* trigonal Mg$_3$H$_4$Se$_5$ in P-3m1, trigonal, at 6 GPa: PET-OMat-S+D3(BJ) (machine-learned potential) average volume per atom 16 A^3/atom
* monoclinic ordered HfNbSi$_{1.5}$Ge$_{0.5}$ in Pm, monoclinic: SevenNet-l3i5 (machine-learned potential) average volume per atom 17 A^3/atom
* cubic Ga$_7$Pd$_3$ in Im-3m, cubic: r2SCAN average volume per atom 17 A^3/atom
* monoclinic Cd$_4$PbS$_5$ in C2/m, monoclinic: PBEsol average volume per atom 21 A^3/atom
* WMo2Si6 in C222, +1% uniaxial strain along [100]: PET-MAD-S 1.6 (machine-learned potential) average volume per atom 13 A^3/atom
* cubic ZnMn$_5$O$_8$ in F-43m, cubic: MACE-MPA-0 (machine-learned potential) average volume per atom 12 A^3/atom
* rhombohedral GaBSb$_2$ in R3m, rhombohedral, at 3 GPa: r2SCAN average volume per atom 22 A^3/atom
* orthorhombic Gd$_3$LaO$_4$Cl$_4$ in Amm2, orthorhombic: PBE+U average volume per atom 18 A^3/atom
* orthorhombic In$_2$Cu$_3$Ag in Amm2, orthorhombic, -1.2% biaxial strain in the (001) plane: PBEsol average volume per atom 15 A^3/atom
* monoclinic TaNb$_2$VO$_8$ in P2/m, monoclinic, +2% uniaxial strain along [100]: MACE-MPA-0 (machine-learned potential) average volume per atom 12 A^3/atom
* orthorhombic Ga$_2$La in Imma, orthorhombic: optB88-vdW average volume per atom 24 A^3/atom; vs experiment: Ga2La (P6/mmm): volume 23.71 Å³/atom (diffraction)
* InGa3Se4 in P3m1, +1.2% uniaxial strain along [11-20]: PBE+D3(BJ) average volume per atom 26 A^3/atom
* Ta2ZnSn in Pmmm: PET-OMat-S (machine-learned potential) average volume per atom 18 A^3/atom
* orthorhombic Ga$_2$CdAs$_2$ in Cmmm, orthorhombic: LDA average volume per atom 19 A^3/atom
* WMoGe2Si2 in P4mm, +0.5% uniaxial strain along [110]: PET-OMat-S (machine-learned potential) average volume per atom 15 A^3/atom
* trigonal AlGa$_2$As$_3$ in P3m1, trigonal, P3m1 order with 17% unlike pairs: PET-MAD-S 1.6 (machine-learned potential) average volume per atom 23 A^3/atom
* rhombohedral PbSnS$_2$ in R-3m, rhombohedral: MACE-MPA-0 (machine-learned potential) average volume per atom 26 A^3/atom
* hexagonal MoSeTe in P6$_3$mc, hexagonal: rev-vdW-DF2 average volume per atom 24 A^3/atom
* CuHP2O6 in R32: MACE-MPA-0 (machine-learned potential) average volume per atom 8 A^3/atom
* trigonal ordered Sn$_{0.375}$Si$_{0.125}$Ge$_{0.5}$ in P3m1, trigonal: PET-MAD-S 1.6 (machine-learned potential) average volume per atom 27 A^3/atom
* tetragonal TiFe$_2$SrO$_6$ in P4/mmm, tetragonal: PBEsol (remark: doubtful) average volume per atom 10 A^3/atom
* rhombohedral Zr$_3$Ge$_3$N$_8$ in R3, rhombohedral: PBEsol average volume per atom 12 A^3/atom
* cubic antimony(III) fluoride in Fm-3m, cubic: PET-OMAD-S (machine-learned potential) average volume per atom 11 A^3/atom; vs experiment: SbF3 (Ama2): volume 16.76 Å³/atom (diffraction)
* SrYCo4C4 in F222, -2% biaxial strain in the (001) plane: PET-OMat-S (machine-learned potential) average volume per atom 11 A^3/atom
* tetragonal PtMnFe$_6$ in P4/mmm, tetragonal: PET-OMat-S (machine-learned potential) average volume per atom 12 A^3/atom
* cubic BaZrO3 in Pm-3m, +1.2% uniaxial strain along [111]: rigid-ion Morse (force field) average volume per atom 15 A^3/atom; vs experiment: unstrained BaZrO3 (Pm-3m): volume 14.73 Å³/atom (diffraction)
* pyrochlore lutetium pyrogermanate: PBEsol average volume per atom 11 A^3/atom; vs experiment: Lu2Ge2O7 (P41212): volume 12.43 Å³/atom (diffraction)
* rhombohedral Sn$_4$C$_3$Ge in R3m, rhombohedral: r2SCAN+rVV10 average volume per atom 19 A^3/atom
* t-selenium, +1.6% biaxial strain in the (0001) plane: PBEsol+D3 average volume per atom 24 A^3/atom; vs experiment: unstrained Se (P3221): volume 27.10 Å³/atom (diffraction)
* orthorhombic Ni$_2$CoHf$_2$Si$_4$ in Imm2, orthorhombic, at 3 GPa: r2SCAN average volume per atom 15 A^3/atom
* Ga3Sb2As in P3m1: PET-MAD-S 1.6 (machine-learned potential) average volume per atom 27 A^3/atom
* beta-Fe$_2$PO$_5$ in I4$_1$/amd, tetragonal, -1% uniaxial strain along [110]: r2SCAN average volume per atom 11 A^3/atom; vs experiment: unstrained Fe2PO5 (I41/amd): volume 11.13 Å³/atom (17 K, diffraction)